rev-vdW-DF2 predicts that SrCu2Sb2 in P4/nmm (-0.5% biaxial strain in the (001) plane) has a volume per atom of 23.2 Å³ per atom.

PBE predicts that MnGa in Pm$\bar{3}$m, No. 221 (remark: not the ground state) has a volume per atom of 14.2 Å³ per atom.

SevenNet-l3i5 (machine-learned potential) gives perovskite MgGeO3 in Pnma (+1% biaxial strain in the (001) plane) a volume per atom of 9.7 Å³ per atom. As measured, unstrained MgGeO3 (C2/c) has a volume of 10.88 Å³/atom (293 K, diffraction).

PBE gives Mo3Si in Fm-3m a volume per atom of 14.9 Å³ per atom. Experimentally, Mo3Si (Pm-3n) has a volume of 14.61 Å³/atom (diffraction).

PET-OMat-S (machine-learned potential) gives ZrWTe$_{8}$ in P422, No. 89 (ε_[110] = +1.6%, uniaxial) a volume per atom of 30.6 Å³ per atom.

r²SCAN+rVV10 gives B2NP in P-6m2 a volume per atom of 12.3 Å³ per atom.

PBE predicts that MnAlO$_{3}$ in P$\bar{1}$, No. 2 (biaxial ε$_{∥}$ = +2.4%, (001) plane) has a volume per atom of 10.0 Å³ per atom.

EAM (force field) gives TaMg in Pm$\bar{3}$m, No. 221 a volume per atom of 19.6 Å³ per atom.

PET-MAD-S 1.6 (machine-learned potential) predicts that HfTaC$_{2}$ in P4/mmm, No. 123 has a volume per atom of 11.7 Å³ per atom.

PBE gives MnFeCo$_{6}$ in P4/mmm, No. 123 a volume per atom of 11.1 Å³ per atom.

PBEsol predicts that TiNb$_{3}$O$_{8}$ in Immm, No. 71 (biaxial ε$_{∥}$ = -1%, (001) plane) has a volume per atom of 11.2 Å³ per atom.

PBE predicts that PdNiGe$_{2}$ in Pmn2$_{1}$, No. 31 (biaxial ε$_{∥}$ = +1.2%, (001) plane) has a volume per atom of 15.4 Å³ per atom.

PBE predicts that zinc silicon nitride in R3m, No. 160 (biaxial ε$_{∥}$ = +1.5%, (0001) plane) has a volume per atom of 11.0 Å³ per atom.

PBEsol predicts that MoP in P-6m2 (at 10 GPa) has a volume per atom of 13.6 Å³ per atom. As measured, MoP (P-6m2) at ambient pressure has a volume of 14.35 Å³/atom (diffraction).

r²SCAN gives Ti$_{3}$Ta$_{5}$C$_{4}$ in P3m1, No. 156 (ε_[0001] = -1.5%, uniaxial) a volume per atom of 13.3 Å³ per atom.

GFN1-xTB (tight binding) gives titanium in Fm$\bar{3}$m, No. 225 a volume per atom of 18.3 Å³ per atom. Experimentally, Ti (P63/mmc) has a volume of 17.66 Å³/atom (diffraction).

optB88-vdW predicts that PdSb2 in Pa-3 has a volume per atom of 24.6 Å³ per atom. In experiments on PdSb2 (Pa-3), the volume is 22.45 Å³/atom (diffraction).

PBEsol gives NbWO$_{4}$ in Cmmm, No. 65 (ε_[100] = +0.75%, uniaxial) a volume per atom of 11.4 Å³ per atom.

PBEsol predicts that Al$_{4}$HfZrC$_{5}$ in R3m, No. 160 (biaxial ε$_{∥}$ = +1%, (0001) plane) has a volume per atom of 12.0 Å³ per atom.

MACE-MPA-0 (machine-learned potential) predicts that Co3NiSi4 in R3 has a volume per atom of 10.8 Å³ per atom.

PBEsol gives lanthanum lutetium oxide in P3m1, No. 156 (biaxial ε$_{∥}$ = -0.8%, (0001) plane) a volume per atom of 14.0 Å³ per atom.

EAM (force field) predicts that AgNiAl$_{3}$ in P3m1, No. 156 has a volume per atom of 17.1 Å³ per atom.

PET-MAD-S 1.6 (machine-learned potential) gives ordered Sc$_{0.75}$Ga$_{0.25}$N in Pm, No. 6 a volume per atom of 12.8 Å³ per atom.

PET-OMat-S (machine-learned potential) gives cassiterite (tin dioxide) (ε_[001] = -2%, uniaxial) a volume per atom of 12.6 Å³ per atom. As measured, unstrained SnO2 (P42/mnm) has a volume of 11.92 Å³/atom (diffraction).